At the r²SCAN+D3(BJ) level, Cu2TeI2Br4 (P-1) shows a volume of 30.7 Å^3/atom.

At the r2SCAN meta-GGA level, VMoSi4C6 (P3m1) shows a formation enthalpy of -0.04 eV per atom.

According to DFT (PBEsol), SrAlSiO4F (C2/c) has a volume of 11.4 Å^3/atom.

According to r2SCAN meta-GGA, RbScGeCl6 (P312) (-0.75% biaxial strain in the (10-10) plane) has a volume of 31.3 Å^3/atom.

At the DFT (PBEsol) level, epsilon-Ti2N (P42/mnm) shows a volume of 12.0 Å^3/atom. When Ti2N (P42/mnm) is measured, the volume is 12.37 Å³/atom (diffraction).

At the optB88-vdW level, L21 TiCu2Al (+1.6% biaxial strain in the (001) plane) (remark: without LO-TO splitting) shows a maximum zone-center phonon frequency (no LO-TO splitting) of 285 cm-1.

According to BLYP, Zr3MnO (Pm-3m) has a DOS within ~0.2 eV of E_F of 0.921 states/eV per atom, a spin polarisation in the vicinity of the Fermi level of -18.43 % and a highest spin moment of any atom of 3.510 Bohr magnetons.

According to DFT (PBEsol), InB4PSbAs3 (P1) has an electron effective mass of 0.33 m_e.

At the r2SCAN meta-GGA level, Nb2NiAl3 (P63/mmc) shows a calculated energy gap of 0.00 eV.

According to HISS, Pb3Sn2Se5 (R-3m) has a volume of 28.3 Å^3/atom.

At the EAM (force field) level, CoNi5 (Cmmm) shows a minimum optical phonon frequency ω_min at the Γ point (imaginary modes negative) of 185.9 cm-1.

According to B3PW91, ordered BaS0.5Se0.5 (P4/mmm) has a calculated energy gap of 3.37 eV.